At the PBEsol level, CaMg2Sb2 (space group P-3m1) (+0.5% uniaxial strain along [11-20]) shows a lowest optical phonon at the zone centre (negative if imaginary) of 77.39 cm⁻¹, a mean lattice thermal conductivity at 300 K of 5.141 W/(m K), a lattice thermal conductivity across the c axis at 300 K of 5.152 W/(m K), a lattice thermal conductivity along the c axis at 300 K of 5.119 W/(m K) and a mean lattice thermal conductivity at 300 K with a single isotope of each element of 5.199 W/(m K). Experiment gives unstrained CaMg2Sb2 (P-3m1) a thermal conductivity of 4.55 W/(m K) (polycrystal, 295 K, laser flash). According to SevenNet-0 (machine-learned potential), antiperovskite Co4N (+3% (111) biaxial strain, out-of-plane dimension fixed) has a lowest optical phonon at the zone centre (negative if imaginary) of 112.8 cm⁻¹.